| Formula | Space group | Case | measured | Method | Remark | Result |
|---|---|---|---|---|---|---|
| Zn2SnGeP4 | C2 | C2 order | - | r2SCAN | - | ΔH_f -0.3 eV/atom |
| W2NiPt intermetallic | #139 | - | - | MACE-MPA-0 (machine-learned potential) | - | arithmetic mean of the Voigt and Reuss shear moduli 114.7 GPa; E_Hill 306.4 GPa; highest Gamma-point phonon wavenumber of the calculated cell 199.2 cm-1; energy relative to the Pmmm ordering 5.872 meV/atom; Poisson's ratio from the Hill-averaged bulk and shear moduli 0.336; longitudinal wave speed c_L in a polycrystal 5.118 km s⁻¹ |
| lanthanum nickel sulfide (La3Ni2S6) | #139 | +2.4% (001) biaxial strain | - | PBEsol | - | mean atomic volume 22 A^3/atom |
| TaWSSe3 | P-3m1 | - | - | rVV10 | - | density of states within about 0.4 eV of the Fermi energy 0.347 states/eV per atom; arithmetic mean of the Voigt and Reuss shear moduli 27.18 GPa; E_Hill 69.29 GPa; elastic stiffness constant C11 165.2 GPa; elastic stiffness constant C12 50.45 GPa; elastic stiffness constant C13 11.65 GPa |
| AuAlSiSe4 | #82 | - | - | AM05 | - | calculated energy band gap 1.3 eV |
| Ruddlesden–Popper Sr3Ti2O7 | - | -4.5% (110) biaxial strain | - | rigid-ion Morse (force field) | - | strain-induced change in total energy 54.55 meV/atom; average in-plane stress (σ_xx + σ_yy)/2 (tensile > 0) -15.93 GPa |
| SnH2F2 | C2/c | at 4 GPa | - | r2SCAN | - | harmonic average of the effective mass of holes over crystal directions 0.723 m0 |
| Bi2Se3 (bismuth selenide) | #12 | at 3 GPa | Bi2Se3 (R-3m) at ambient pressure: volume 28.38 Å³/atom (diffraction) | HSE06+D3 | - | mean atomic volume 26 A^3/atom |
| potassium silver chloride (KAgCl3) | #167 | initial symmetry R-3c | - | r2SCAN | - | real refractive index (589 nm) 0.740; k (589 nm) 0.910; real refractive index (193 nm) 1.743; k (193 nm) 0.474 |
| magnesium cadmium zinc sulfide (MgCdZn2S4) | #121 | (001) in-plane biaxial strain of +2.25%, no out-of-plane cell relaxation | - | PBEsol | - | CBM effective mass 0.17 m0 |
| Cu4FeSi2S7 | C2 | - | - | r2SCAN | not the ground state | net magnetization 0.3 μB/atom |
| CdGe5O6 | - | freestanding sheet | - | r2SCAN | doubtful | E_vac − E_CBM 3.5 eV |
| Rh2NiAl4 | R-3m | -4.5% biaxial strain in the (0001) plane | - | r2SCAN | - | lattice strain perpendicular to the (0001) planes 4.632 % |
| In5P2Bi2Sb | #5 | -1.5% (001) biaxial strain | - | r2SCAN | - | strain-induced change in total energy 3.766 meV/atom; average in-plane stress (σ_xx + σ_yy)/2 (tensile > 0) -1.276 GPa |
| rubidium potassium lithium phosphide (Rb3K2LiP2) | #166 | - | - | mBJ | doubtful | harmonic average of the effective mass of holes over crystal directions 2.266 m0 |
| Ba2HfSTe2Se | #71 | -0.8% (010) biaxial strain | - | HSE06 | - | mean atomic volume 32 A^3/atom |